Relaxed structures from a DFT study of interstitial As in ZrO2 (Pca21)

They can include metastable forms and reference structures, such as a clean host or a free molecule. Learned potentials proposed many of the starting structures, and made any amorphous part.

A periodic cell (AsO64Zr32, charge +3), relaxed in r2SCAN with forces of up to 0.32 eV/Å left:
97
Lattice="10.5722 0 0 5.2861 -10.1442 0 5.2861 0 -10.1948" pbc="T T T"
Zr 10.72 -3.939 -10.161
Zr 16.002 -3.944 -10.162
Zr 10.604 -8.988 -10.142
Zr 13.374 -6.188 -10.139
Zr 18.652 -6.21 -10.135
O 14.586 -9.972 -8.987
O 11.922 -0.222 -8.986
O 19.835 -9.993 -8.927
O 11.971 -5.278 -8.908
O 17.263 -5.255 -8.909
O 9.337 -4.923 -8.924
O 14.624 -4.918 -8.915
O 6.637 -0.233 -8.944
O 16.531 -8.009 -8.366
O 8.679 -7.328 -8.437
O 13.954 -7.289 -8.399
O 6.007 -2.872 -8.393
O 11.317 -2.893 -8.415
O 8.627 -2.161 -8.39
O 13.926 -2.206 -8.399
O 11.249 -8.044 -8.274
Zr 13.124 -9.036 -7.76
Zr 18.289 -9.023 -7.746
Zr 13.07 -3.896 -7.663
Zr 7.787 -3.83 -7.67
Zr 5.096 -1.194 -7.656
Zr 10.451 -1.163 -7.679
Zr 10.431 -6.308 -7.639
Zr 15.718 -6.306 -7.628
O 9.076 -10.024 -6.418
O 14.549 -9.948 -6.405
O 11.874 -5.332 -6.394
O 6.546 -5.233 -6.412
O 14.501 -4.893 -6.4
O 9.215 -4.798 -6.438
O 6.728 -0.313 -6.352
O 11.84 -0.219 -6.372
O 12.75 -7.998 -5.893
O 7.444 -7.912 -5.857
O 12.566 -2.98 -5.852
O 4.59 -2.253 -5.919
O 9.98 -2.278 -5.947
O 15.305 -7.236 -5.784
O 9.882 -7.07 -5.784
O 7.316 -2.94 -5.783
Zr 8.072 -6 -5.199
Zr 10.808 -3.966 -5.165
As 11.696 -9.161 -5.091
Zr 16.209 -8.964 -5.057
Zr 13.479 -6.204 -5.139
Zr 5.492 -3.876 -5.138
Zr 8.412 -1.307 -5.098
Zr 13.47 -1.38 -5.024
Zr 9.247 -8.721 -4.814
O 7.523 -9.804 -3.987
O 4.697 -0.302 -3.982
O 12.736 -9.95 -3.934
O 10.029 -0.211 -3.928
O 6.703 -5.27 -3.822
O 12.011 -5.304 -3.837
O 9.358 -4.886 -3.846
O 14.647 -4.871 -3.845
O 8.629 -7.305 -3.412
O 13.966 -7.274 -3.397
O 6.061 -2.889 -3.361
O 11.392 -2.846 -3.443
O 11.297 -7.964 -3.175
O 6.008 -7.946 -3.167
O 3.37 -2.282 -3.224
O 8.695 -2.253 -3.233
Zr 10.422 -6.264 -2.585
Zr 5.102 -6.249 -2.583
Zr 13.038 -3.96 -2.564
Zr 7.758 -3.916 -2.555
Zr 5.171 -1.38 -2.397
Zr 10.476 -1.408 -2.373
Zr 13.167 -8.702 -2.247
Zr 7.728 -8.709 -2.138
O 9.09 -10.065 -1.331
O 14.395 -10.069 -1.287
O 6.492 -5.293 -1.264
O 11.761 -5.286 -1.271
O 3.848 -4.929 -1.268
O 9.15 -4.919 -1.27
O 1.174 -0.1 -1.303
O 6.482 -0.128 -1.336
O 9.532 -7.471 -0.96
O 14.862 -7.467 -0.936
O 7.071 -2.834 -0.852
O 12.322 -2.805 -0.881
O 4.454 -2.289 -0.652
O 9.74 -2.298 -0.654
O 12.303 -7.855 -0.603
O 6.978 -7.844 -0.491
Zr 10.641 -9 -0.062
Zr 2.736 -1.237 -0.018
Zr 8.02 -1.243 -0.024

A periodic cell (AsO128Zr64, charge +3), relaxed in r2SCAN:
193
Lattice="0 10.1442 10.1948 0 10.1442 -10.1948 -10.5722 10.1442 0" pbc="T T T"
O -1.23 10.337 -8.921
O -3.866 15.015 -8.893
O -6.509 15.384 -8.898
O -9.162 20.092 -8.922
O -1.917 13.031 -8.369
O -7.225 18.091 -8.388
Zr -2.793 11.322 -7.657
Zr -0.142 8.98 -7.641
Zr -5.429 14.018 -7.619
Zr -8.078 16.405 -7.644
O -1.399 10.35 -6.373
O -4.043 15.016 -6.354
O -6.669 15.434 -6.363
O -9.34 20.102 -6.359
O -3.368 17.397 -5.924
O -0.655 8 -5.789
O -3.304 12.328 -5.82
O -0.684 13.03 -5.796
O -5.954 13.07 -5.772
O -8.606 17.406 -5.815
O -6.004 18.088 -5.846
O -8.627 22.498 -5.843
Zr -2.443 8.963 -5.105
Zr -5.069 11.329 -5.105
Zr -2.461 14.024 -5.089
Zr -7.693 14.124 -5.08
Zr -10.355 16.442 -5.109
Zr -5.098 16.413 -5.138
Zr -7.728 19.109 -5.082
Zr -10.38 21.471 -5.091
O -1.206 5.267 -3.826
O -3.785 9.971 -3.821
O -6.35 10.337 -3.778
O -1.168 10.333 -3.813
O -9.12 15.043 -3.808
O -3.861 15.086 -3.806
O -6.47 15.445 -3.81
O -1.183 15.386 -3.809
O -9.065 20.122 -3.795
O -6.327 20.397 -3.768
O -9.122 25.153 -3.809
O -4.377 17.67 -3.489
O -1.911 7.963 -3.252
O -4.528 12.364 -3.275
O -7.186 13.077 -3.279
O -9.833 17.416 -3.27
O -9.84 22.469 -3.251
O -7.191 23.134 -3.298
O -1.918 13.039 -3.25
O -1.833 17.962 -3.173
O -7.185 18.058 -3.248
Zr -0.119 3.889 -2.58
Zr -0.136 8.97 -2.551
Zr -5.42 14.026 -2.556
Zr -2.788 6.297 -2.513
Zr -5.39 8.961 -2.538
Zr -2.771 11.327 -2.549
Zr -0.138 14.011 -2.541
Zr -2.784 16.318 -2.502
Zr -8.091 16.389 -2.528
Zr -8.071 21.486 -2.504
Zr -7.945 11.433 -2.422
Zr -5.491 19.01 -2.426
O -1.391 5.24 -1.271
O -4.043 9.955 -1.273
O -1.405 10.335 -1.256
O -9.372 14.993 -1.261
O -6.702 15.389 -1.251
O -4.103 20.171 -1.312
O -9.337 25.174 -1.259
O -6.681 10.303 -1.228
O -4.07 15.011 -1.25
O -1.419 15.383 -1.247
O -9.367 20.09 -1.236
O -6.755 20.437 -1.219
O -1.444 20.389 -1.25
O -0.904 2.722 -0.921
O -6.053 12.959 -0.787
O -3.427 17.432 -0.782
O -8.697 27.603 -0.79
O -3.351 7.25 -0.712
O -6.004 7.934 -0.724
O -0.706 7.938 -0.746
O -3.356 12.316 -0.702
O -8.69 12.374 -0.691
O -0.694 13.022 -0.701
O -8.647 17.373 -0.711
O -6.042 18.052 -0.697
O -8.645 22.466 -0.693
O -6.041 23.162 -0.712
O -0.743 18.048 -0.638
O -3.461 22.532 -0.479
Zr -5.138 6.262 0.028
Zr -7.756 8.939 0.016
Zr -2.457 8.948 -0.022
Zr -10.419 11.31 -0.001
Zr -5.127 11.306 -0.012
Zr -7.766 14.048 0.03
Zr -2.469 13.992 0.026
Zr -10.411 16.404 0.006
Zr -5.128 16.353 0.028
Zr -7.829 19.072 0.036
Zr -2.504 19.07 0.022
Zr -10.419 21.466 0.026
Zr -5.222 21.478 0.05
Zr -7.774 24.181 0.019
Zr -10.397 26.502 0.035
Zr -2.457 3.971 0.054
O -1.202 5.239 1.28
O -3.886 9.908 1.253
O -6.51 10.341 1.304
O -1.238 10.321 1.302
O -9.145 15.038 1.287
O -3.866 15.023 1.283
O -6.505 15.396 1.296
O -1.229 15.39 1.283
O -9.176 20.084 1.311
O -3.891 20.093 1.252
O -6.542 20.449 1.29
O -9.148 25.173 1.293
O -4.579 7.254 1.83
O -1.9 7.916 1.775
O -9.869 12.336 1.791
O -4.579 12.341 1.793
O -7.21 13.03 1.839
O -1.912 12.993 1.826
O -9.856 17.421 1.833
O -4.56 17.417 1.797
O -1.938 18.129 1.842
O -7.213 23.155 1.842
O -9.86 27.539 1.846
O -7.208 18.098 1.858
O -4.633 22.416 1.924
O -9.832 22.467 1.888
Zr -2.88 11.278 2.446
Zr -2.797 6.243 2.532
Zr -0.153 14.03 2.547
Zr -2.805 16.442 2.509
Zr -5.406 19.121 2.532
Zr -8.035 21.43 2.491
Zr -0.142 3.865 2.579
Zr -0.211 8.922 2.587
Zr -5.451 8.971 2.575
Zr -8.083 11.311 2.554
Zr -5.453 14.023 2.552
Zr -8.082 16.396 2.555
O -1.414 5.246 3.83
O -4.188 10.057 3.826
O -1.64 10.193 3.808
O -9.33 15.019 3.831
O -4.056 15.074 3.805
O -6.689 15.398 3.836
O -1.363 15.559 3.785
O -4.015 20.075 3.818
O -6.633 20.472 3.825
O -9.297 25.141 3.841
O -6.751 10.351 3.875
O -9.215 20.036 3.856
O -5.907 18.084 4.347
O -0.728 7.899 4.371
O -3.23 12.432 4.352
O -5.916 13.041 4.396
O -0.755 13.225 4.389
O -8.596 17.379 4.377
O -3.308 17.38 4.4
O -8.44 22.399 4.445
Zr -2.504 14.346 5.019
Zr -7.745 14.022 5.097
Zr -10.378 16.359 5.092
Zr -5.112 16.4 5.121
Zr -7.602 19.001 5.078
Zr -5.077 11.368 5.182
As -9.628 21.321 5.153
Zr -2.481 8.706 5.312
Zr -1.522 11.588 5.305
O -3.305 10.429 6.21
O -8.828 20.258 6.33
O -0.874 9.997 6.376
O -3.855 15.062 6.401
O -6.495 15.405 6.391
O -1.948 12.97 6.804
O -9.778 17.42 6.856
O -4.546 17.414 6.921
O -7.161 18.08 6.904
O -9.774 22.5 6.918
O -4.571 12.368 7.076
Zr -8.068 16.384 7.641
Zr -5.46 14.058 7.681
Zr -0.064 8.826 7.789
Zr -2.812 11.519 8.047
O -6.719 15.406 8.95
O -9.32 20.143 8.91
O -4.052 15.02 8.953

A periodic cell (AsO64Zr32, charge +2, atomic moments summing to 0.8 μB), relaxed in r2SCAN with forces of up to 0.38 eV/Å left:
97
Lattice="10.5722 0 0 5.2861 -10.1442 0 5.2861 0 -10.1948" pbc="T T T"
Zr 10.639 -8.979 -10.162
Zr 13.379 -6.206 -10.159
Zr 10.73 -3.957 -10.161
Zr 16.007 -3.946 -10.171
Zr 18.665 -6.216 -10.143
O 14.599 -9.971 -8.984
O 11.941 -0.219 -8.982
O 19.851 -9.982 -8.941
O 11.982 -5.282 -8.91
O 17.269 -5.26 -8.918
O 9.338 -4.924 -8.928
O 14.633 -4.92 -8.922
O 6.65 -0.234 -8.94
O 8.669 -7.311 -8.411
O 13.957 -7.274 -8.372
O 6.01 -2.869 -8.406
O 11.316 -2.899 -8.408
O 8.633 -2.159 -8.378
O 13.921 -2.202 -8.409
O 11.245 -8.054 -8.26
O 16.54 -8.017 -8.344
Zr 13.131 -9.023 -7.776
Zr 18.323 -9.021 -7.717
Zr 13.08 -3.902 -7.669
Zr 7.782 -3.831 -7.678
Zr 5.092 -1.186 -7.67
Zr 10.46 -1.16 -7.686
Zr 10.423 -6.322 -7.617
Zr 15.726 -6.307 -7.633
O 9.103 -10.018 -6.406
O 14.547 -9.941 -6.41
O 11.883 -5.332 -6.4
O 6.55 -5.237 -6.417
O 14.501 -4.902 -6.404
O 9.22 -4.778 -6.45
O 6.723 -0.309 -6.362
O 11.849 -0.23 -6.383
O 4.6 -2.283 -5.961
O 12.725 -8.004 -5.895
O 12.57 -2.982 -5.85
O 9.982 -2.263 -5.939
O 7.44 -7.924 -5.821
O 15.289 -7.235 -5.78
O 9.88 -7.036 -5.756
O 7.317 -2.938 -5.785
Zr 8.089 -6.003 -5.188
Zr 10.811 -3.963 -5.172
As 11.651 -9.169 -5.132
Zr 16.203 -8.967 -5.077
Zr 13.471 -6.205 -5.144
Zr 5.491 -3.889 -5.143
Zr 13.496 -1.36 -5.065
Zr 8.403 -1.304 -5.101
Zr 9.245 -8.701 -4.673
O 7.463 -9.863 -3.998
O 12.701 -9.931 -3.967
O 4.706 -0.385 -4.02
O 14.635 -4.874 -3.854
O 9.348 -4.814 -3.86
O 9.998 -0.202 -3.938
O 6.682 -5.259 -3.832
O 11.998 -5.314 -3.844
O 13.932 -7.262 -3.379
O 8.563 -7.157 -3.381
O 6.042 -2.898 -3.36
O 11.355 -2.877 -3.414
O 5.971 -7.959 -3.188
O 3.342 -2.283 -3.229
O 8.654 -2.218 -3.221
O 11.224 -7.985 -3.146
Zr 5.106 -6.248 -2.593
Zr 10.395 -6.242 -2.597
Zr 13.032 -3.964 -2.572
Zr 7.75 -3.918 -2.566
Zr 5.158 -1.388 -2.391
Zr 10.468 -1.397 -2.389
Zr 13.144 -8.72 -2.269
Zr 7.713 -8.756 -2.212
O 9.103 -10.072 -1.308
O 14.399 -10.05 -1.305
O 6.494 -5.307 -1.27
O 11.766 -5.3 -1.271
O 3.852 -4.926 -1.277
O 9.148 -4.898 -1.28
O 1.171 -0.142 -1.292
O 6.487 -0.139 -1.346
O 4.35 -7.433 -0.907
O 9.639 -7.409 -0.896
O 12.346 -2.831 -0.863
O 7.079 -2.839 -0.844
O 9.75 -2.285 -0.658
O 12.359 -7.892 -0.585
O 4.455 -2.306 -0.639
O 7.065 -7.894 -0.435
Zr 10.653 -8.995 -0.064
Zr 2.741 -1.237 -0.022
Zr 8.027 -1.23 -0.034

A periodic cell (AsO128Zr64, charge -5), relaxed in r2SCAN:
193
Lattice="0 10.1442 10.1948 0 10.1442 -10.1948 -10.5722 10.1442 0" pbc="T T T"
O -1.205 10.279 -8.986
O -3.837 15.046 -8.943
O -6.484 15.402 -8.933
O -9.145 20.092 -8.931
O -1.893 12.996 -8.405
O -7.23 18.105 -8.337
Zr -2.804 11.227 -7.802
Zr -0.129 8.954 -7.666
Zr -5.496 13.986 -7.679
Zr -8.069 16.357 -7.609
O -1.256 10.362 -6.486
O -6.461 12.649 -6.455
O -4.038 15.01 -6.389
O -6.685 15.32 -6.361
O -9.287 20.075 -6.39
O -0.734 7.971 -5.864
O -0.599 13.174 -5.755
O -8.631 17.42 -5.803
O -3.349 17.391 -5.818
O -5.992 18.073 -5.798
O -8.602 22.445 -5.803
As -3.277 12.011 -5.393
Zr -10.411 21.497 -5.166
Zr -2.519 9.09 -5.143
Zr -5.167 16.309 -5.076
Zr -10.434 16.417 -5.127
Zr -7.759 19.108 -5.101
Zr -2.409 14.3 -5.026
Zr -5.703 11.586 -4.83
Zr -7.675 13.878 -4.822
O -5.671 13.652 -4.458
O -1.209 10.325 -3.865
O -9.173 20.135 -3.864
O -3.874 20.112 -3.873
O -1.253 5.291 -3.834
O -3.986 9.754 -3.772
O -9.226 15.052 -3.831
O -3.79 15.196 -3.774
O -1.143 15.492 -3.773
O -6.506 20.519 -3.839
O -9.139 25.18 -3.848
O -6.658 10.199 -3.677
O -6.64 15.701 -3.746
O -9.884 17.444 -3.291
O -1.941 18.155 -3.273
O -9.913 22.48 -3.292
O -7.238 23.186 -3.298
O -1.948 7.975 -3.242
O -4.59 17.465 -3.244
O -7.302 18.234 -3.181
O -2.008 13.189 -3.022
O -4.878 12.081 -2.656
Zr -0.167 3.933 -2.585
Zr -2.806 6.277 -2.574
Zr -0.187 8.999 -2.584
Zr -2.916 11.349 -2.635
O -7.479 13.415 -2.563
Zr -8.141 16.445 -2.55
Zr -5.471 19.123 -2.561
Zr -8.109 21.482 -2.6
Zr -5.435 8.929 -2.524
Zr -8.065 11.417 -2.539
Zr -0.168 14.018 -2.52
Zr -5.5 14.089 -2.464
Zr -2.778 16.476 -2.495
O -1.427 5.274 -1.278
O -4.013 9.902 -1.254
O -1.425 10.382 -1.332
O -9.377 15.085 -1.275
O -9.348 20.115 -1.3
O -4.069 20.14 -1.349
O -6.733 20.53 -1.266
O -9.366 25.219 -1.292
O -6.688 10.354 -1.215
O -4.036 15.064 -1.246
O -6.664 15.544 -1.221
O -1.411 15.457 -1.23
O -0.69 18.102 -0.772
O -8.67 22.529 -0.845
O -3.328 22.48 -0.766
O -5.973 23.188 -0.837
O -0.674 2.902 -0.731
O -3.325 7.251 -0.695
O -5.978 7.965 -0.653
O -0.701 7.993 -0.719
O -8.65 17.441 -0.673
O -3.362 17.437 -0.704
O -5.961 18.171 -0.68
O -8.625 27.569 -0.734
O -3.267 12.29 -0.589
O -0.654 13.089 -0.647
O -8.626 12.276 -0.543
O -5.905 13.179 -0.429
Zr -5.088 11.356 -0.064
Zr -7.752 14.049 -0.079
Zr -2.456 19.123 -0.064
Zr -7.766 24.203 -0.104
Zr -2.476 3.88 -0.016
Zr -5.094 6.244 -0.02
Zr -7.755 8.975 0
Zr -2.47 9.002 -0.041
Zr -10.397 11.34 -0.012
Zr -2.459 14.042 0.006
Zr -10.425 16.424 0.005
Zr -5.129 16.431 0.02
Zr -7.764 19.144 0.015
Zr -10.385 21.484 -0.026
Zr -5.147 21.487 -0.045
Zr -10.4 26.56 0.017
O -3.88 20.087 1.127
O -1.213 10.347 1.24
O -9.159 15.016 1.245
O -1.223 5.258 1.272
O -3.869 9.954 1.262
O -6.494 10.352 1.286
O -3.843 15.046 1.29
O -6.523 15.424 1.279
O -1.18 15.394 1.306
O -9.136 20.124 1.267
O -6.468 20.488 1.311
O -9.099 25.171 1.253
O -7.187 23.121 1.494
O -4.502 22.509 1.705
O -4.579 7.26 1.828
O -1.93 7.98 1.834
O -7.242 18.08 1.804
O -1.913 18.076 1.761
O -9.836 22.496 1.758
O -9.833 27.538 1.819
O -9.898 12.281 1.904
O -4.598 12.3 1.885
O -1.939 13.042 1.859
O -7.279 13.081 1.902
O -9.884 17.397 1.851
O -4.593 17.385 1.877
Zr -0.158 3.877 2.543
Zr -2.817 6.28 2.52
Zr -5.458 8.957 2.534
Zr -0.134 9.001 2.523
Zr -8.071 11.33 2.525
Zr -2.812 11.338 2.512
Zr -5.461 14.029 2.504
Zr -8.079 16.372 2.503
Zr -0.124 14.011 2.572
Zr -2.799 16.431 2.577
Zr -5.473 19.099 2.58
Zr -8.006 21.638 2.638
O -3.851 19.759 3.561
O -1.353 5.372 3.797
O -4.057 9.936 3.798
O -6.683 10.328 3.819
O -1.423 10.343 3.79
O -9.307 15.029 3.792
O -4.08 15.002 3.817
O -6.698 15.41 3.804
O -1.45 15.401 3.83
O -9.357 20.13 3.815
O -9.426 25.281 3.774
O -6.771 20.363 3.904
O -8.887 22.64 4.218
O -8.627 17.39 4.343
O -0.678 8.005 4.398
O -3.353 12.31 4.371
O -5.984 13.038 4.369
O -0.787 13.029 4.373
O -6.007 18.064 4.398
O -3.318 17.336 4.478
Zr -2.49 8.96 5.059
Zr -5.118 11.325 5.054
Zr -7.756 14.039 5.059
Zr -2.502 14.036 5.069
Zr -10.363 16.424 5.059
Zr -5.11 16.401 5.09
Zr -7.821 19.07 5.135
Zr -10.405 21.484 5.066
O -1.259 10.373 6.346
O -6.518 15.385 6.339
O -9.226 20.109 6.347
O -3.864 15.006 6.367
O -4.574 12.344 6.876
O -1.935 13.055 6.925
O -9.834 17.453 6.875
O -7.211 18.031 6.926
O -9.855 22.514 6.905
O -4.633 17.301 7.014
Zr -0.151 9.01 7.597
Zr -2.817 11.339 7.591
Zr -5.435 14.045 7.592
Zr -8.103 16.391 7.624
O -1.409 10.359 8.878
O -4.055 15.014 8.909
O -6.684 15.443 8.886
O -9.346 20.119 8.897

A periodic cell (AsO128Zr64, charge -4, atomic moments summing to 0.7 μB), relaxed in r2SCAN with forces of up to 0.13 eV/Å left:
193
Lattice="0 10.1442 10.1948 0 10.1442 -10.1948 -10.5722 10.1442 0" pbc="T T T"
O -1.205 10.272 -8.985
O -3.838 15.055 -8.957
O -6.49 15.418 -8.962
O -9.14 20.097 -8.922
O -1.883 12.993 -8.409
O -7.221 18.11 -8.339
Zr -2.795 11.221 -7.816
Zr -0.125 8.949 -7.657
Zr -5.463 14.016 -7.736
Zr -8.068 16.366 -7.647
O -1.234 10.364 -6.485
O -6.434 12.698 -6.502
O -4.008 15.006 -6.407
O -6.646 15.38 -6.4
O -9.271 20.067 -6.385
O -0.715 7.96 -5.856
O -0.603 13.164 -5.755
O -8.622 17.396 -5.818
O -3.348 17.392 -5.827
O -5.977 18.082 -5.785
O -8.597 22.449 -5.81
As -3.26 11.978 -5.411
Zr -10.394 21.49 -5.161
Zr -2.503 9.085 -5.143
Zr -5.133 16.307 -5.078
Zr -10.409 16.396 -5.133
Zr -7.748 19.094 -5.102
Zr -7.651 14.017 -4.97
Zr -2.393 14.288 -5.033
Zr -5.675 11.711 -4.839
O -5.616 13.757 -4.547
O -1.198 10.326 -3.86
O -9.165 20.13 -3.86
O -3.876 20.108 -3.876
O -1.24 5.288 -3.841
O -3.979 9.747 -3.774
O -9.213 15.021 -3.824
O -3.765 15.194 -3.773
O -1.134 15.483 -3.779
O -6.505 20.518 -3.84
O -9.127 25.187 -3.845
O -6.698 10.327 -3.709
O -6.65 15.711 -3.746
O -9.885 17.429 -3.3
O -1.944 18.143 -3.28
O -9.896 22.481 -3.293
O -7.234 23.191 -3.297
O -1.94 7.98 -3.237
O -4.587 17.455 -3.247
O -7.306 18.233 -3.182
O -1.982 13.176 -3.037
O -7.413 13.19 -2.856
O -4.811 12.136 -2.743
Zr -0.17 3.921 -2.578
Zr -2.802 6.284 -2.58
Zr -5.447 8.966 -2.552
Zr -0.179 8.996 -2.58
Zr -2.892 11.344 -2.643
Zr -5.47 19.117 -2.569
Zr -8.103 21.482 -2.597
Zr -8.172 11.338 -2.486
Zr -0.154 14.015 -2.523
Zr -5.51 14.091 -2.503
Zr -8.15 16.45 -2.544
Zr -2.774 16.47 -2.49
O -4.074 20.132 -1.352
O -1.423 5.273 -1.283
O -4.027 9.92 -1.26
O -1.414 10.383 -1.323
O -4.059 15.05 -1.255
O -9.368 15.059 -1.268
O -9.347 20.12 -1.29
O -6.73 20.519 -1.264
O -9.355 25.229 -1.305
O -6.71 10.347 -1.227
O -1.412 15.443 -1.242
O -6.706 15.466 -1.24
O -0.703 18.092 -0.781
O -8.67 22.53 -0.835
O -3.331 22.479 -0.776
O -5.973 23.193 -0.846
O -0.685 2.906 -0.719
O -3.315 7.258 -0.699
O -5.974 7.977 -0.675
O -0.694 7.991 -0.716
O -8.65 17.434 -0.673
O -3.366 17.423 -0.7
O -5.977 18.139 -0.697
O -8.621 27.572 -0.731
O -8.639 12.293 -0.584
O -3.275 12.291 -0.595
O -0.64 13.094 -0.623
O -5.96 13.132 -0.509
Zr -5.093 11.354 -0.058
Zr -2.465 19.113 -0.064
Zr -5.147 21.49 -0.056
Zr -7.759 24.21 -0.122
Zr -2.477 3.88 -0.022
Zr -5.087 6.263 -0.046
Zr -7.746 8.965 0.013
Zr -2.467 9.007 -0.043
Zr -10.419 11.35 0.007
Zr -7.762 14.047 -0.018
Zr -2.467 14.038 -0.005
Zr -10.424 16.421 0.006
Zr -5.135 16.418 0.012
Zr -7.766 19.145 0.018
Zr -10.371 21.488 -0.002
Zr -10.403 26.556 -0.003
O -3.888 20.089 1.118
O -1.207 10.358 1.246
O -9.118 25.171 1.237
O -1.223 5.26 1.272
O -3.86 9.956 1.263
O -6.484 10.349 1.287
O -9.161 15.027 1.268
O -3.846 15.04 1.284
O -6.519 15.419 1.278
O -1.2 15.416 1.286
O -9.129 20.133 1.272
O -6.472 20.498 1.312
O -7.193 23.136 1.485
O -4.489 22.518 1.688
O -4.575 7.262 1.819
O -1.925 7.988 1.831
O -7.233 18.087 1.807
O -1.909 18.081 1.764
O -9.831 27.527 1.818
O -9.882 12.295 1.889
O -4.593 12.313 1.868
O -7.264 13.074 1.895
O -1.932 13.051 1.859
O -9.878 17.403 1.852
O -4.589 17.379 1.863
O -9.811 22.493 1.857
Zr -0.158 3.883 2.549
Zr -2.807 6.282 2.512
Zr -5.439 8.956 2.543
Zr -0.127 9.005 2.525
Zr -8.062 11.322 2.533
Zr -2.808 11.341 2.51
Zr -5.445 14.037 2.521
Zr -0.141 14.045 2.532
Zr -8.075 16.389 2.519
Zr -2.798 16.437 2.57
Zr -5.455 19.107 2.573
Zr -7.968 21.638 2.655
O -3.811 19.731 3.537
O -1.345 5.374 3.798
O -4.047 9.948 3.796
O -6.674 10.329 3.821
O -1.419 10.345 3.787
O -9.304 15.033 3.802
O -4.059 15.007 3.814
O -6.687 15.415 3.804
O -1.409 15.406 3.813
O -9.343 20.11 3.821
O -9.346 25.193 3.786
O -6.717 20.39 3.897
O -0.676 8.007 4.4
O -3.333 12.318 4.369
O -5.974 13.044 4.373
O -0.722 13.046 4.374
O -8.616 17.399 4.357
O -5.998 18.078 4.397
O -3.303 17.329 4.481
O -8.734 22.48 4.464
Zr -2.49 8.962 5.052
Zr -5.112 11.328 5.059
Zr -7.754 14.046 5.064
Zr -2.479 14.041 5.066
Zr -10.357 16.429 5.065
Zr -5.097 16.41 5.092
Zr -7.798 19.098 5.11
Zr -10.432 21.475 5.075
O -1.27 10.352 6.345
O -6.514 15.401 6.334
O -3.856 15.012 6.357
O -9.227 20.092 6.37
O -4.575 12.342 6.875
O -1.945 13.057 6.914
O -9.84 17.444 6.894
O -7.215 18.087 6.918
O -4.636 17.315 7.019
O -9.934 22.444 6.988
Zr -0.173 8.992 7.6
Zr -2.819 11.336 7.59
Zr -5.431 14.052 7.582
Zr -8.091 16.412 7.612
O -1.42 10.353 8.883
O -4.05 15.019 8.899
O -6.677 15.453 8.87
O -9.37 20.11 8.928

A periodic cell (AsO64Zr32, charge -4, net moment 1 μB), relaxed in HSE06:
97
Lattice="10.5722 0 0 5.2861 -10.1442 0 5.2861 0 -10.1948" pbc="T T T"
Zr 10.75 -3.917 -10.187
O 12.014 -0.236 -9.088
O 20.01 -10.039 -8.988
O 12.066 -5.272 -8.976
O 17.342 -5.288 -8.965
O 14.689 -4.924 -8.963
O 14.711 -10.003 -8.898
O 9.394 -4.943 -8.924
O 6.784 -0.189 -8.934
O 13.962 -7.326 -8.697
O 16.654 -7.983 -8.472
O 8.694 -7.327 -8.367
O 6.032 -2.937 -8.385
O 11.313 -2.949 -8.355
O 8.665 -2.257 -8.397
O 13.979 -2.246 -8.423
O 11.363 -7.983 -8.333
Zr 18.387 -9.109 -7.843
Zr 10.459 -6.306 -7.654
Zr 15.696 -6.324 -7.749
Zr 7.794 -3.934 -7.69
Zr 5.216 -1.207 -7.662
Zr 13.205 -8.844 -7.552
Zr 13.105 -3.928 -7.645
Zr 10.439 -1.24 -7.617
O 12.073 -0.601 -6.675
O 9.344 -9.992 -6.493
O 14.73 -7.634 -6.523
O 6.575 -5.316 -6.428
O 11.863 -5.292 -6.441
O 14.538 -4.941 -6.423
O 9.244 -4.832 -6.417
O 6.592 -0.241 -6.406
O 14.457 -10.096 -6.328
O 7.232 -2.946 -5.853
O 12.455 -8.024 -5.753
O 9.959 -7.172 -5.779
O 12.603 -2.983 -5.758
O 4.612 -2.233 -5.831
O 9.897 -2.249 -5.795
As 7.318 -8.35 -5.452
Zr 10.742 -8.99 -5.161
Zr 13.379 -1.098 -5.156
Zr 8.193 -6.036 -5.062
Zr 5.441 -3.992 -5.109
Zr 10.859 -3.925 -5.133
Zr 8.069 -1.25 -5.122
Zr 13.531 -6.311 -5.008
Zr 15.474 -8.596 -4.851
O 15.554 -6.564 -4.587
O 9.35 -9.988 -3.859
O 6.641 -0.227 -3.886
O 14.454 -10 -3.754
O 12.004 -5.314 -3.84
O 6.821 -5.111 -3.82
O 9.433 -4.846 -3.83
O 11.882 -0.409 -3.806
O 14.543 -4.639 -3.748
O 11.226 -8.018 -3.259
O 6.009 -2.854 -3.285
O 8.646 -2.203 -3.281
O 11.264 -2.961 -3.231
O 3.308 -2.125 -3.194
O 8.603 -7.135 -3.095
O 13.779 -7.199 -2.945
O 5.785 -8.18 -2.838
Zr 7.688 -8.967 -2.687
Zr 10.449 -6.271 -2.582
Zr 13.037 -3.867 -2.557
Zr 5.084 -1.21 -2.595
Zr 10.43 -1.189 -2.588
Zr 12.966 -9.018 -2.534
Zr 5.064 -6.243 -2.548
Zr 7.795 -3.847 -2.532
O 14.455 -9.99 -1.276
O 9.138 -9.942 -1.3
O 11.817 -5.266 -1.285
O 6.503 -5.245 -1.314
O 9.193 -4.858 -1.304
O 1.26 -0.246 -1.275
O 6.49 -0.204 -1.348
O 3.876 -4.902 -1.247
O 9.963 -7.233 -0.761
O 9.902 -2.238 -0.755
O 7.273 -7.993 -0.741
O 12.53 -8.037 -0.675
O 1.969 -2.893 -0.68
O 7.235 -2.898 -0.722
O 4.615 -2.205 -0.71
O 4.639 -7.236 -0.577
Zr 5.554 -8.971 -0.05
Zr 8.123 -6.275 -0.133
Zr 10.713 -8.984 -0.043
Zr 13.425 -6.329 -0.018
Zr 10.784 -3.915 -0.025
Zr 2.839 -1.168 -0.009
Zr 8.161 -1.23 -0.038
